Calculated properties

Q: What does DFT-PBEsol give for HfO8Sb2Sr (P-3m1, #164)?
A: The mean electron mass is 0.40 m_e.

Task: estimate the r2SCAN+D3(BJ) result for ordered InGaS0.5Se2.5 (P-3m1, #164).
Answer: lattice constant a 3.800 Å, lattice constant c 18.77 Å, density 5.632 g/cm³ and mean distance to the nearest neighbour 2.605 Å

Q: What does PET-MAD-S 1.6 (machine-learned potential) give for Br6LaNaPb (P3, #143)?
A: The lowest optical phonon at the zone centre (negative if imaginary) is 29.54 cm⁻¹.

Task: estimate the MACE-MPA-0 (machine-learned potential) result for Ba2LaO6Sb (P4/mmm, #123).
Answer: volume 17 Å³/atom

Q: What does DFT-PBEsol give for Ti2FeF9 (P-3m1) (remark: without LO-TO splitting)?
A: The top optical phonon is 582 cm-1.

Task: estimate the DFT-PBEsol result for Al4Ir2Mn (R-3m, #166) (remark: doubtful).
Answer: magnetocrystalline anisotropy (positive for an easy axis) -0.217 meV/atom and magnetocrystalline anisotropy per volume (positive for an easy axis) -2.368 MJ/m³

Task: estimate the DFT (r2SCAN) result for AsO3Sc (R3m, #160).
Answer: elastic constant C13 56.86 GPa, elastic constant C33 96.32 GPa, elastic constant C44 23.68 GPa, Poisson's ratio (Hill average) 0.344, longitudinal speed of sound in a polycrystal 5.970 km/s and transverse speed of sound in a polycrystal 2.912 km/s

Task: estimate the r2SCAN+rVV10 result for dichromium nitride (I41/amd, #141).
Answer: volume 9 Å³/atom
Experimentally, Cr2N (P-31m) has a volume of 9.97 Å³/atom (diffraction).

Task: estimate the N12 result for CGe6Si (P3m1, #156) (-2.4% (0001) biaxial strain).
Answer: theoretical band gap 0.0 eV

Q: What does hybrid DFT (HSE06) give for CdH6Sr2 (I4/mmm, #139)?
A: The theoretical smallest direct gap is 3.062 eV.

Q: What does PET-MAD-S 1.6 (machine-learned potential) give for ordered Ti0.5Hf0.5N (R-3m, #166) (external pressure of 4 GPa)?
A: The volume is 10 Å³/atom.

Q: What does hybrid DFT (HSE06) give for Ag3AsS4 (Pmn21) (-1% biaxial strain in the (100) plane)?
A: The volume is 23 Å³/atom.
Experiment gives unstrained Ag3AsS4 (Pmn21) a volume of 22.33 Å³/atom (diffraction).